First-principles data

With MS2, we obtain for aluminium monotelluride (AlTe) (space group Fm-3m, No. 225) a density of states within about 0.4 eV of the Fermi level of 0.368 states/eV per atom. With PET-OMat-S+D3(BJ) (machine-learned potential), we obtain for Bi3In4SbS4 (space group P1, No. 1) a shear modulus (Hill average) of 10.55 GPa, a Young's modulus (Hill average) of 26.64 GPa, a highest zone-centre vibration of the computed cell of 264.8 cm⁻¹, an energy of mixing from InSbS and InBiS in the C2/m structure of 0.108 meV/atom and a Poisson's ratio (Hill average) of 0.263. With GGA-PBEsol, we obtain for Mg6TeS5 (space group Pm, No. 6) a formation energy of -1.30 eV per atom. Calculations on TiHf2Se4S2 (space group C2/m, No. 12) with HSE06+D3(BJ) yield a theoretical band gap of 0.82 eV. Calculations on CrMgTeO6 (space group P312, No. 149) with SevenNet-l3i5 (machine-learned potential) yield a lowest optical phonon at the zone centre (negative if imaginary) of 93.60 cm⁻¹. Calculations on Sn3GeO8 (space group Immm, No. 71) with r²SCAN yield a lattice constant a of 6.239 Å, a lattice constant b of 6.609 Å, a lattice constant c of 6.627 Å, a density of 6.767 g/cm³ and a mean distance to the nearest neighbour of 1.962 Å. Calculations on TiV4C4 (space group I4/m, No. 87) with PET-OMAD-S (machine-learned potential) yield an elastic constant C44 of 117.9 GPa, a Poisson's ratio (Hill average) of 0.238, a longitudinal speed of sound in a polycrystal of 8.898 km/s, a transverse speed of sound in a polycrystal of 5.214 km/s and an elastic Debye temperature of 802.7 K. With mTASK, we obtain for Mo2ZrS8 (space group C2/m, No. 12) a density of states within about 0.4 eV of the Fermi level of 0.097 states/eV per atom. Calculations on Ag2B2TeS2Se (space group C2, No. 5) (biaxially strained by +3.6% in the (001) plane) with r²SCAN (remark: without LO-TO splitting) yield a highest zone-center phonon frequency of 622 cm⁻¹. Calculations on W5TiSi4 (space group P4/mmm, No. 123) with HSE yield a volume of 14.4 Å³ per atom. With r²SCAN, we obtain for GaInCuAuTe2Se2 (space group P1, No. 1) an elastic Debye temperature of 191.6 K. Calculations on MgYCsSe3 (space group Cmcm, No. 63) with optB88-vdW (remark: doubtful) yield a mean electron effective mass of 0.82 electron masses. With GGA-PBEsol, we obtain for TiZrHfN3 (space group P-6m2, No. 187) a volume of 10.9 Å³ per atom. With PET-OMat-S (machine-learned potential), we obtain for Al5P3Sb2 (space group R3m, No. 160) a shear modulus (Hill average) of 34.27 GPa, a Young's modulus (Hill average) of 87.07 GPa, an elastic constant C11 of 109.8 GPa, an elastic constant C12 of 37.18 GPa, an elastic constant C13 of 35.84 GPa and an elastic constant C33 of 132.7 GPa. Calculations on In2SSe2 (space group I4_1md, No. 109) with GGA-PBEsol yield a volume of 33.2 Å³ per atom. With SevenNet-l3i5 (machine-learned potential), we obtain for InAl5As3Bi3 (space group P3m1, No. 156) (remark: without LO-TO splitting) a highest zone-center phonon frequency of 300 cm⁻¹. Calculations on GaIn2Y2N5 (space group R-3m, No. 166) (biaxially strained by -2.25% in the (10-10) plane) with r²SCAN yield a volume of 12.4 Å³ per atom. Experiment gives YCuP2 (Cmme) a volume of 17.13 Å³/atom (diffraction). With DFT-LDA, we obtain for YCuP2 (space group I-4m2) a volume of 16.6 Å³ per atom. Calculations on Al3AuAg2Zr3 (space group P-62m, No. 189) (at the lattice parameters of Zr3Rh2AuAl3) with SCAN yield a density of states within about 0.2 eV of the Fermi level of 0.545 states/eV per atom. With PET-MAD-S 1.6 (machine-learned potential), we obtain for ZnHgMgSe3 (space group P3m1, No. 156) (biaxially strained by -2% in the (11-20) plane) a volume of 25.7 Å³ per atom. Experimentally, Lu2Si2O7 (C2/m) has a volume of 12.51 Å³/atom (293 K, diffraction). Calculations on lutetium disilicate (Lu2Si2O7) (space group Fd-3m, No. 227) with r2SCAN+rVV10 yield a volume of 9.7 Å³ per atom. Calculations on NbGaBa2O6 (space group Fm-3m, No. 225) with MACE-MPA-0+D3(BJ) (machine-learned potential) yield a volume of 13.3 Å³ per atom. With r2SCAN+D3(BJ)-ATM, we obtain for Cd2GeSe4 (space group I-42m, No. 121) (remark: doubtful: it includes the strain energy of another functional's geometry) a formation energy of -0.55 eV per atom. With PET-OMat-S (machine-learned potential), we obtain for PdPt7 (space group Fm-3m, No. 225) a formation energy of -0.02 eV per atom. With GFN1-xTB (tight binding), we obtain for Ga2In2P3As (space group Cmm2, No. 35) a volume of 24.2 Å³ per atom. With DFT-LDA, we obtain for As2OS2 (space group P1) (remark: doubtful: it includes the strain energy of another functional's geometry) a formation energy of -0.54 eV per atom. With PET-OMat-S (machine-learned potential), we obtain for ZnHg2CdTe4 (space group Amm2, No. 38) a bulk modulus of 35 GPa. Calculations on Sr2Zn4GaSnGe2 (space group Amm2) with GGA-PBEsol yield a theoretical band gap of 0.00 eV. Calculations on SnRh2Y (space group I4/mmm, No. 139) (+1.5% shear, axes [110] and [001]) with DFT-LDA yield a density of states within about 0.2 eV of the Fermi level of 0.435 states/eV per atom and a mean Fermi velocity of 4.990 10⁵ m/s. With DD-r2SCANH+SOC, we obtain for BiIn2Pt4Ti4Sb (space group I-4, No. 82) (+4.5% strain along the [110] axis, no transverse cell relaxation) a theoretical smallest direct gap of 0.911 eV. Calculations on Bi2CaS4 (space group R-3m, No. 166) with SevenNet-l3i5+D3(BJ) (machine-learned potential) yield a bulk modulus of 41 GPa. Calculations on BiRuZrLi (space group F-43m, No. 216) with GGA-PBEsol yield a lowest optical phonon at the zone centre (negative if imaginary) of 152.8 cm⁻¹, a mean lattice thermal conductivity at 300 K of 9.882 W/(m K), a mean lattice thermal conductivity at 300 K with a single isotope of each element of 10.26 W/(m K) and a birefringence (extraordinary less ordinary index) of 0.000.